First-principles data

At the WC level, the Hf-Pd-Ni-Ga compound HfPdNiGa [F-43m, cubic] (using the TiPdNiGa cell parameters) shows a total magnetic moment per atom of 0.0 μB per atom.
According to PBEsol, the Fe-Co-Ga compound FeCo2Ga3 [P4/mmm, tetragonal] (+3% biaxial (001) strain at constant perpendicular cell length) has a total magnetic moment per atom of 0.0 μB per atom.
At the HSE06 level, francium thallium manganese fluoride (FrTlMnF5) [Pmmm, orthorhombic] shows a total magnetic moment per atom of 0.0 μB per atom.
At the rVV10 level, Hf2MnS3Se3 [Cm, monoclinic] shows a total magnetic moment per atom of 0.3 μB per atom.
At the r²SCAN level, U2RuGa8 [P4/mmm] (+2.4% uniaxial strain along [001]) (remark: not the ground state; doubtful) shows a total magnetic moment per atom of 0.5 μB per atom.
Measurements on CrPt3 (Pm-3m) find a net moment of 0.63 μB/atom (from the magnetisation, on an annealed alloy). At the rSCAN level, L12 CrPt3 [Pm-3m] shows a total magnetic moment per atom of 0.7 μB per atom.
At the mBEEF level, W2FeB2 [P4/mbm] (+1.5% uniaxial strain along [001]) shows a total magnetic moment per atom of 0.4 μB per atom.
According to SCAN+rVV10, the Ti-Co-Cu-Al compound Ti3Co2Cu2Al [Pmm2, orthorhombic] has a total magnetic moment per atom of 0.2 μB per atom.